r2SCAN+rVV10 gives Al2Cu3Ni3 (space group Pmm2) (lattice fixed to that of Ni3Cu3Sn2) an electronic DOS in a window of about ±0.2 eV centered on the Fermi energy of 0.550 states/eV per atom.
DFT-PBEsol predicts that VCoSi (space group F-43m) has a formation enthalpy of -0.61 eV atom⁻¹.
EAM (force field) gives Cu3Co (space group Cmmm) an average volume per atom of 12.1 Å³ per atom.
HSE06@PBE gives thortveitite-type In2Si2O7 a computed E_gap of 4.96 eV.
DFT (LDA) gives Sn3Si4C3Ge4 (space group R3m) (remark: doubtful: it includes the strain energy of another functional's geometry) a formation enthalpy of 0.39 eV atom⁻¹.
r2SCAN+rVV10 predicts that Ti2HfPb3O9 (space group Cmmm) (under 8 GPa) (remark: doubtful) has a conduction-band effective mass of 0.75 m_e.
DFT-PBE predicts that Mn2PBr (space group Cm) (-1% strain applied along the [100] axis) has a d_max from P to its first coordination shell of 2.470 Å and a mean transverse normal strain of 0.272 %.
vdW-DF-cx gives a 2D form of Fe2AsCl a computed E_gap of 0.00 eV.
PET-OMAD-S (machine-learned potential) predicts that SnGeSe2 (space group R-3m) has an average volume per atom of 23.8 Å³ per atom.
PET-OMat-S (machine-learned potential) gives MoCu2Na2O6 (space group C2) (remark: without LO-TO splitting) a highest-frequency Γ mode without LO–TO splitting of 707 cm⁻¹.
DFT-PBE gives NbZrHfN3 (space group Imm2) ((100)-plane biaxial strain: +2.25%) a lattice parameter along the a axis of 3.146 Å, a unit-cell edge length b of 4.605 Å, a lattice parameter c of 9.867 Å, a ρ_calc of 9.401 g/cm3, an average nearest-neighbor distance ⟨dNN⟩ of 2.254 Å and a smallest first-neighbour distance of zirconium of 2.276 Å.
PET-OMat-S (machine-learned potential) predicts that Ga2InAs2Sb (space group Imm2) has an elastic-constant Debye temperature TD of 252.8 K.
DFT-r2SCAN gives TaNbW2O8 (space group Pm) a smallest first-neighbour distance of niobium of 2.012 Å and a d_max from Nb to its first coordination shell of 2.074 Å.
Tersoff (force field) predicts that Ge5Si3 (space group P3m1) (-1.2% strain applied along the [0001] axis) has a lowest ω_opt(Γ) (< 0 if imaginary) of 72.72 cm⁻¹.
DFT-PBE gives GeZrO3 (space group Amm2) (on the lattice of GeSnO3) a computed direct gap Eg,dir of 2.988 eV.
r2SCAN+D3(BJ) predicts that ScAgO2 (space group P4/mmm) (remark: doubtful) has an electronic DOS in a window of about ±0.2 eV centered on the Fermi energy of 0.239 states/eV per atom.
DFT-r2SCAN gives AuLa (space group Cmcm) (under 2 GPa) an average volume per atom of 26.9 Å³ per atom.
PBE+U predicts that Cr2Na5F13 (space group C2/m) has a formation enthalpy of -2.85 eV atom⁻¹.
SevenNet-l3i5 (machine-learned potential) predicts that NbZrPb2O6 (space group P4/mmm) has an average volume per atom of 14.5 Å³ per atom.
PET-OMAD-S (machine-learned potential) gives MoW2Si6 (space group C222) ((010)-plane biaxial strain: -2%) an average volume per atom of 12.9 Å³ per atom.
DFT-PBE predicts that Pb3CdSTe3 (space group Pmm2) has a ρ_calc of 5.640 g/cm3, an average nearest-neighbor distance ⟨dNN⟩ of 2.864 Å, a lattice parameter along the a axis of 4.985 Å, a unit-cell edge length b of 9.513 Å, a lattice parameter c of 7.134 Å and a mean bond length between the Pb site and its 4 nearest neighbours of 3.068 Å.
DFT-PBE gives cubic PbCsBr3 (under 2 GPa) a direction-averaged hole mass mh (harmonic mean) of 0.131 m_e, a G_Hill of 9.72 GPa, an aggregate Young's modulus Y (VRH) of 26.09 GPa, a C11 of 62.61 GPa and a C12 of 9.87 GPa. As measured, PbCsBr3 (Pnma) at ambient pressure has a hole mass of 0.24 m_e (single crystal, angle-resolved photoelectron spectroscopy) and a Young's modulus of 15.8 GPa.
DFT-PBEsol gives NiCoSi2 (space group Pmm2) (remark: doubtful: it includes the strain energy of another functional's geometry) a formation enthalpy of -0.56 eV atom⁻¹.
SevenNet-0 (machine-learned potential) gives Si2N2O (space group Cmc21) an average volume per atom of 12.2 Å³ per atom. When Si2N2O (Cmc21) is measured, the volume is 11.82 Å³/atom (diffraction).
SevenNet-l3i5 (machine-learned potential) predicts that Ti2Ta5C6Si (space group R3m) has a C44 of 115.8 GPa, an isotropic Poisson ratio (VRH) of 0.297, a polycrystalline longitudinal sound velocity of 5.965 km/s, a polycrystalline transverse sound velocity of 3.207 km/s and an elastic-constant Debye temperature TD of 468.4 K.
DFT-PBE gives ZnNi2Zr2Ge (space group Amm2) (+1% strain applied along the [010] axis) an electronic DOS in a window of about ±0.4 eV centered on the Fermi energy of 0.979 states/eV per atom, a spin polarization P close to the Fermi level of 8.49 %, a largest on-site spin moment of 0.336 Bohr magnetons, an elastic strain energy of 0.812 meV atom⁻¹ and a uniaxial stress σ (positive in tension) of 1.722 GPa.
DFT-PBEsol predicts that Mg3HgSe2Te2 (space group Pmmm) (remark: doubtful) has an electronic DOS in a window of about ±0.2 eV centered on the Fermi energy of 0.176 states/eV per atom.
DFT-HSE06 gives wurtzite InP (space group P63mc) a computed E_gap of 1.30 eV. Measurements on InP (P63mc) find a band gap of 1.42 eV (nanostructure, 300 K, photoluminescence).
MACE-MPA-0 (machine-learned potential) gives KLiTa2O6 (space group R32) (remark: without LO-TO splitting) a highest-frequency Γ mode without LO–TO splitting of 907 cm⁻¹.
DFT-PBEsol predicts that corundum V2O3 (space group R-3c) has an average volume per atom of 9.4 Å³ per atom. Experiment gives V2O3 (R-3c) a volume of 9.86 Å³/atom (diffraction).
DFT-PBE gives NiCuAl (space group P3m1) an electronic DOS in a window of about ±0.2 eV centered on the Fermi energy of 0.554 states/eV per atom and an average Fermi velocity of 4.787 10⁵ m/s.
PBE+D3(BJ) predicts that Bi5Sb3Se12 (space group Pm) (shear strain of +3.6% between the [100] and [010] directions) has an elastic strain energy of 2.993 meV atom⁻¹ and a shear stress component of 0.979 GPa.